Simulation summary

Q: What does PBE give for ordered Ga0.25Al0.75 (C2/m, monoclinic) ((001) in-plane biaxial strain of +3%, no out-of-plane cell relaxation)?
A: The average nearest-neighbour interatomic distance is 2.878 Å, the minimum first-shell coordination distance d_min of Al is 2.873 Å and the longest center-to-vertex distance in the Al coordination polyhedron is 3.024 Å.

Task: estimate the r²SCAN+rVV10 result for PbSi3C2Ge2 (Cmm2, orthorhombic) (-3% uniaxial deformation along [001]).
Answer: near-Fermi-level density of states (DOS, window half-width ≈ 0.2 eV) 0.254 states/eV per atom

Q: What does PBEsol give for ScCu2InO4 (C2/m) (+1% uniaxial strain along [001])?
A: The minimum optical phonon frequency ω_min at the Γ point (imaginary modes negative) is 63.13 cm^-1.

Task: estimate the LDA result for ordered Sc0.75In0.25N (C2/m, monoclinic).
Answer: calculated minimum direct energy gap 1.360 eV

Q: What does LDA give for an isolated sheet of HfSn3Se6S2?
A: The ionization potential (IP) is 6.2 eV.

Q: What does optB88-vdW give for HfTi3Si4 (Pmmn) (remark: doubtful: it includes the strain energy of another functional's geometry)?
A: The formation energy from the elements is -0.4 eV per atom.

Q: What does PET-OMat-S (machine-learned potential) give for FeNiO2 (P2/m) (remark: doubtful)?
A: The maximum zone-centre phonon frequency ω_max of the modelled cell is 508.1 cm^-1.

Q: What does PBE give for the Ir-Cu-Al compound IrCuAl2 (P4/mmm, tetragonal) ((100) in-plane biaxial strain of -3%, no out-of-plane cell relaxation)?
A: The near-Fermi-level density of states (DOS, window half-width ≈ 0.2 eV) is 0.275 states/eV per atom and the average in-plane stress (σ_xx + σ_yy)/2 (tensile > 0) is -13.01 GPa.

Task: estimate the HSE06@PBE result for SnO2 (P6222).
Answer: calculated minimum direct energy gap 3.741 eV
When SnO2 (P42/mnm) is measured, the band gap is 3.6 eV (n-type).

Q: What does PBEsol give for an isolated sheet of PbSb2Te4?
A: The ionization potential (IP) is 5.1 eV.

Task: estimate the PBEsol result for LaIrSi3 (I4mm) (-3% biaxial strain in the (001) plane, other dimensions held).
Answer: calculated energy gap 0.0 eV
In the lab, unstrained LaIrSi3 (I4mm) shows a band gap of 0 eV (a metal, no gap).

Task: estimate the LAK result for cesium rubidium lead bromide (CsRbPb2Br6) (P4/mmm, tetragonal).
Answer: formation energy from the elements -1.6 eV per atom

Q: What does PBE give for lithium aluminum oxide (LiAlO2) (P3m1, trigonal)?
A: The total (electronic + ionic) dielectric constant is 8.

Q: What does PBE give for LaSnAlTiO6 (F-43m, cubic) (+2% strain along [111], no Poisson relaxation)?
A: The average nearest-neighbour interatomic distance is 2.005 Å, the minimum first-shell coordination distance d_min of Al is 1.888 Å and the longest center-to-vertex distance in the Al coordination polyhedron is 1.973 Å.

Task: estimate the MACE-MPA-0 (machine-learned potential) result for tetragonal YOCl (P4/nmm).
Answer: average volume per atom 17 Å3/atom
When it is measured, the volume is 16.75 Å³/atom (diffraction).

Q: What does r²SCAN give for the Ag-In compound AgIn (Pm-3m, cubic)?
A: The density is 8.887 g/cm³, the average nearest-neighbour interatomic distance is 3.001 Å, the lattice constant a is 3.465 Å and the mean In-site bond distance (CN = 8) is 3.001 Å.